Computed values

MoVF6 [R-3], +0.75% uniaxial strain along [11-20] / DFT-PBEsol / wavenumber of the lowest-lying optical phonon at the Brillouin zone centre (negative if imaginary) 103.9 cm-1
Al2Pt2LaZn [P-3m1] / mBEEF / average volume per atom 18.7 Å3/atom
lithium hexafluorobismuthate [P312] / vdW-DF3-opt1 / ΔH_f -2.27 eV per atom
AgLi4Cl5 [R-3m] / DFT-HSE06 (remark: without LO-TO splitting) / highest optical phonon frequency at Γ 386 cm-1
Pd8V3Nb [C2/m] / DFT-r2SCAN / Θ_D (elastic) 376.8 K
PdCd [Pm-3m], on the lattice of PdIn / DFT-PBEsol / electronic DOS in a window of about ±0.2 eV centered on the Fermi energy 0.412 states/eV per atom
TlK2PBr6 [R-3] / MACE-MPA-0 (machine-learned potential) / ΔH_f -1.12 eV per atom
La2CoSn [R3m] / PET-OMat-S (machine-learned potential) / ΔH_f -0.30 eV per atom
cupric oxide [F-43m] / DFT (LDA) / electronic DOS in a window of about ±0.2 eV centered on the Fermi energy 1.114 states/eV per atom / average v_F 2.947 10⁵ m/s
hafnium diantimonide [P4/nmm] / DFT-HSE06 / calculated E_gap 0.00 eV
Cs2RbTlCl4 [I4/mmm] / DFT-PBEsol / reciprocal of the direction-averaged inverse hole effective mass 0.777 m_0 / shear modulus (VRH average) 7.21 GPa / Young's modulus (Voigt–Reuss–Hill average) 18.91 GPa / C11 38.40 GPa / C12 6.01 GPa / C13 6.05 GPa
RhV5Si2 [P-4m2], on the lattice of V5RhGa2 / DFT-r2SCAN / electron-phonon resistivity at 300 K 56.3 μΩ·cm
YFe2Ga2C [P4/mmm] / MACE-MPA-0 (machine-learned potential) / shear modulus (VRH average) 79.51 GPa / Young's modulus (Voigt–Reuss–Hill average) 199.7 GPa / C11 282.9 GPa / C12 86.25 GPa / C13 78.61 GPa / C33 193.9 GPa
SnCdS2 [P4/mmm] / DFT-HSE06 (remark: without LO-TO splitting) / highest optical phonon frequency at Γ 181 cm-1
InIr4Y [F-43m] / r2SCAN+rVV10 / electronic DOS in a window of about ±0.2 eV centered on the Fermi energy 0.965 states/eV per atom
Si4Ge2SnC [Cm] / GFN1-xTB (tight binding) / average volume per atom 21.0 Å3/atom
GaCsS2 [C2] / PET-OMAD-S (machine-learned potential) / ΔH_f -1.07 eV per atom
InLa2Ge [P4/mmm] / WC / average volume per atom 27.5 Å3/atom
CuTi3 [I4/mmm] / rev-vdW-DF2 / electronic DOS in a window of about ±0.2 eV centered on the Fermi energy 1.455 states/eV per atom / average v_F 1.851 10⁵ m/s
Pd2SiGe2 [Cm] / DFT-PBEsol / crystal density 7.392 g/cm3 / average nearest-neighbour interatomic distance 2.428 angstrom / unit-cell edge length a 17.70 angstrom / lattice constant b 3.993 angstrom / c lattice constant 4.912 angstrom / lattice parameter β (conventional cell) 91.43 deg
Ta2Si3C4Ge [I-4m2] / MACE-MPA-0 (machine-learned potential) / wavenumber of the lowest-lying optical phonon at the Brillouin zone centre (negative if imaginary) 43.82 cm-1
PH2F3 [Cmcm], at 2 GPa / r2SCAN+D3(BJ) (remark: doubtful: it relaxed to a cell whose proportions differ from the given one's by over 8%) / average volume per atom 10.1 Å3/atom
Al4InCuO8 [F-43m] / GW (G0W0 from r2SCAN) / calculated E_gap 1.50 eV
zirconium titanate [I-4m2] / DFT-r2SCAN (remark: without LO-TO splitting) / highest optical phonon frequency at Γ 663 cm-1 [observed: ZrTiO4 (zirconium titanate, Zr/Ti disordered, Pbcn): highest zone-centre phonon 790 cm⁻¹ (powder, Raman spectroscopy)]